DFT results

Within HSE06@PBE, a (11-20)-oriented surface of CaBe2As2 (P-3m1, trigonal) (slab thickness = 5.8 Å) is found to have a VBM depth below vacuum of 4.54 eV.

Within SevenNet-l3i5 (machine-learned potential), zincblende CdSe is found to have a bulk modulus B of 45 GPa. In the lab, CdSe (wurtzite, P63mc) shows a bulk modulus of 53 GPa.

Ti3Ta2Si3 (Ama2, orthorhombic) was studied in rev-vdW-DF2, where its density of states within about 0.4 eV of the Fermi energy equals 0.771 states/eV per atom.

Within HSE06, a thin (11-20)-oriented layer of MgSe (approx. thickness 8 Å, S instead of the outermost Se) is found to have a calculated direct band gap of 4.072 eV.

Within PBEsol, a (110)-oriented surface of ordered Mg0.5Zn0.5O (P4/mmm, tetragonal) (slab thickness = 4.3 Å) (remark: doubtful: it includes the strain energy of another functional's geometry) is found to have a surface energy γ of 0.92 J/m^2.

Within rSCAN, a neutral titanium-on-yttrium antisite (next to 1 Ge, 4 Si and 4 Ti) in Y2Ti2GeSi (P4mm, tetragonal) (vs. pure elements, 24 atoms/cell) (remark: doubtful: it includes the strain energy of another functional's geometry) is found to have a defect formation energy of 0.36 eV.

A neutral arsenic-on-gallium antisite (site 5 of 5) in ordered GaAs0.8Sb0.2 (Cm, monoclinic) (vs. pure elements, 30 atoms/cell) was studied in PBE+D3(BJ), where its defect formation energy equals 1.62 eV.

Within PBEsol, AlInPAs (I212121, orthorhombic) is found to have a mean atomic volume of 24.0 Å³/atom.

Within HSE06@PBE, a (010)-oriented surface of BiNbO4 (P2/c, monoclinic) (slab thickness = 11.5 Å) is found to have a conduction band minimum below the vacuum level of 3.75 eV.

A (11-20)-oriented surface of VTiCN (R3m, rhombohedral) (slab thickness = 4.4 Å) was studied in PBEsol, where its density of states within about 0.2 eV of the Fermi energy equals 0.527 states/eV per atom.

A neutral silicon vacancy (next to 4 C) in Si4C3Ge (P-4m2, tetragonal) (calculated in a cell of 32 atoms) was studied in r2SCAN, where its mean radial displacement of the defect's first coordination shell (positive outward) equals 0.199 Å and its largest displacement of a host atom equals 0.223 Å.

A (010)-oriented surface of W3GeSi5 (Fmm2, orthorhombic) (slab thickness = 6.9 Å) was studied in PBE, where its electron work function equals 4.35 eV.